Within r²SCAN, Pb₂Cd₂SnTe₅ (R3m) (-1.5% biaxial strain in the (0001) plane) is found to have an atomic volume of 31.0 Å³ per atom.
Within rSCAN, BaSrTa2O6 (Imm2) (on the lattice of BaSrRu2O6) is found to have a calculated Eg of 0.00 eV.
Within RPBE, δ-titanium dihydride (Fm3̄m) is found to have an electronic density of states near the Fermi level (within about 0.2 eV) of 0.566 states/eV per atom, a mean magnitude of the group velocity on the Fermi surface of 1.929 10⁵ m/s, a polarization-averaged intraband plasma energy of 2.927 eV and a directionally averaged resistivity–mean free path product of 10.69 10⁻¹⁶ Ω m².
Within PBE+D3(BJ), Ga₂SeS (P3m1) is found to have a conduction-band effective mass of 0.17 mₑ.
Within MACE-MPA-0 (machine-learned potential), B₃SbP₄ (P4̄m2) is found to have an atomic volume of 14.9 Å³ per atom.
Within GGA-PBE, Li₂TaNbO₆ (R3) (R3 order with 12% unlike pairs) is found to have a ρ_calc of 5.098 g cm⁻³, an average nearest-neighbor distance of 1.871 Å, a cell length a of 5.306 Å and a c-axis lattice parameter of 30.76 Å.
Within RPBE, ZrN (zirconium mononitride) (P6₃/mmc) (-3% uniaxial strain along [1-100]) (remark: doubtful) is found to have a mean magnitude of the group velocity on the Fermi surface of 4.612 10⁵ m/s.
TaWSSe₃ (P3m1) (-1.5% uniaxial strain along [11-20]) was studied in PBE+D3(BJ), where its electronic density of states near the Fermi level (within about 0.2 eV) equals 0.439 states/eV per atom, its ΔE vs. the undeformed cell equals 2.568 meV per atom and its applied uniaxial stress (σ > 0 for tension) equals -2.717 GPa.
theophrastite (H₂NiO₂) (at 1 GPa) was studied in rev-vdW-DF2 (remark: without LO-TO splitting), where its highest optical phonon frequency at Γ equals 3593 1/cm. In the lab, H2NiO2 (P-3m1) at ambient pressure shows a highest zone-centre phonon of 3634 cm⁻¹ (powder, FTIR spectroscopy).
Within r²SCAN, Pd₃Co₃GeSi₂ (P6̄) (spins ferromagnetic) is found to have a calculated Eg of 0.00 eV.
Within PET-MAD-S 1.6 (machine-learned potential), zinc-blende hafnium monocarbide (F4̄3m) is found to have an atomic volume of 15.9 Å³ per atom.
In₂GaSb₃ (Pm) (+1.5% uniaxial strain along [001]) was studied in PET-OMat-S (machine-learned potential), where its atomic volume equals 34.6 Å³ per atom.
FeB-type lanthanum monosilicide was studied in GGA-PBE (remark: doubtful: it includes the strain energy of another functional's geometry), where its formation enthalpy equals -0.74 eV atom⁻¹. As measured, it has a formation enthalpy of -130 kJ/mol (298 K).
Within HSE06@PBE, a free-standing 2D crystal of Bi₂Te₂Se (+1% biaxial strain in its plane) is found to have a calculated direct gap Eg,dir of 1.746 eV.
K₂ClBr (P4/mmm) (on the lattice of Tl2ClBr) was studied in MACE-MPA-0 (machine-learned potential), where its Hill-averaged shear modulus GH equals 4.77 GPa, its aggregate Young's modulus Y (VRH) equals 12.62 GPa, its c11 equals 37.44 GPa, its c12 equals -1.52 GPa, its c13 equals -0.86 GPa and its c33 equals 38.26 GPa.
Pb₃Zn₂SeTe₄ (C2/m) (-0.8% uniaxial strain along [100]) was studied in r²SCAN, where its atomic volume equals 32.2 Å³ per atom.
Within LDA, MoFeGa₂Ge₂ (P4̄m2) is found to have an electronic density of states near the Fermi level (within about 0.2 eV) of 0.784 states/eV per atom and a maximum local spin moment of 1.457 μB.
LuScTa₂O₈ (C2) (-3% biaxial strain in the (001) plane) was studied in PBE0, where its calculated Eg equals 6.14 eV.
Within GGA-PBE, WFe₂B₃ (Amm2) is found to have a formation enthalpy of -0.31 eV atom⁻¹.
A sheet of InGaS2 (-1% biaxial strain in its plane) was studied in GGA-PBEsol (remark: doubtful), where its VBM depth below vacuum equals 6.23 eV.
MoVS₃Te (Pmn2₁) was studied in PBE+D3(BJ), where its atomic volume equals 18.5 Å³ per atom.
La2Lu2N3F3 (Pm) (+2% biaxial strain in the (001) plane, other dimensions held) was studied in HSEsol, where its calculated direct gap Eg,dir equals 3.009 eV.
A free-standing 2D crystal of BiScTe₃ was studied in GGA-PBEsol (remark: doubtful), where its E_vac − E_CBM equals 3.95 eV.
Within r²SCAN, Zn₂HfSnO₆ (R3) (remark: doubtful: it includes the strain energy of another functional's geometry) is found to have a formation enthalpy of -2.30 eV atom⁻¹.